Calculations on tetragonal ordered Ba$_{3}$In$_{0.5}$Ga$_{0.5}$O$_{5}$ (I-42m) (-1.5% equibiaxial strain in (001)) with PBEsol (remark: without LO-TO splitting) yield a top optical phonon of 620 cm-1. With HSE06, we obtain for Y2Se3 (R-3c) (remark: without LO-TO splitting) a top optical phonon of 202 cm-1. Calculations on monoclinic MnTa$_{2}$ (P2$_{1}$/m) with HSE06 (remark: without LO-TO splitting) yield a top optical phonon of 263 cm-1. Calculations on tetragonal MgBaAsH (P4/nmm) with LDA (remark: without LO-TO splitting) yield a top optical phonon of 837 cm-1. With PBEsol, we obtain for TaNbCu3Al3 (P4mm) (+3% biaxial strain in the (001) plane, other dimensions held) (remark: without LO-TO splitting) a top optical phonon of 305 cm-1. With PET-OMat-S (machine-learned potential), we obtain for monoclinic Sc$_{2}$Te$_{2}$Se (Cc) (remark: without LO-TO splitting) a top optical phonon of 264 cm-1. With r2SCAN+D3(BJ)-ATM, we obtain for K2PtS2 (Cmc21) (remark: without LO-TO splitting) a top optical phonon of 356 cm-1. With B3LYP, we obtain for orthorhombic NbY$_{3}$O$_{7}$ (Cmcm) (remark: without LO-TO splitting) a top optical phonon of 916 cm-1. Calculations on CsRb2AuF4 (Imm2) with r2SCAN+D3(BJ) (remark: without LO-TO splitting) yield a top optical phonon of 336 cm-1. Calculations on rhombohedral Bi$_{2}$S$_{2}$Se (R-3m) (uniaxial strain ∥ [1-100]: -0.8%) with PET-OMat-S+D3(BJ) (machine-learned potential) (remark: without LO-TO splitting) yield a top optical phonon of 260 cm-1. With PBEsol, we obtain for tetragonal Sn$_{4}$Ca (I4/mmm) (remark: without LO-TO splitting) a top optical phonon of 132 cm-1. With CHGNet 0.3.0 (machine-learned potential), we obtain for trigonal EuMg$_{2}$As$_{2}$ (P-3m1) ((0001) plane strained biaxially by -1.5%, remaining dimensions unchanged) (remark: without LO-TO splitting) a top optical phonon of 242 cm-1. With PET-MAD-S 1.6 (machine-learned potential), we obtain for tetragonal AlNaSiO$_{4}$ (I-4) (remark: without LO-TO splitting) a top optical phonon of 960 cm-1. With r²SCAN, we obtain for tetragonal In$_{3}$P$_{2}$As (P-4m2) (remark: without LO-TO splitting) a top optical phonon of 326 cm-1. With PBEsol, we obtain for tetragonal ordered Zr$_{0.25}$Hf$_{0.75}$N (I4/mmm) (remark: without LO-TO splitting) a top optical phonon of 525 cm-1. Calculations on fluorite-type CrO$_{2}$ with HSE06 (remark: without LO-TO splitting) yield a top optical phonon of 649 cm-1. In experiments on CrO2 (P42/mnm), the highest zone-centre phonon is 682 cm⁻¹ (polarized Raman spectroscopy).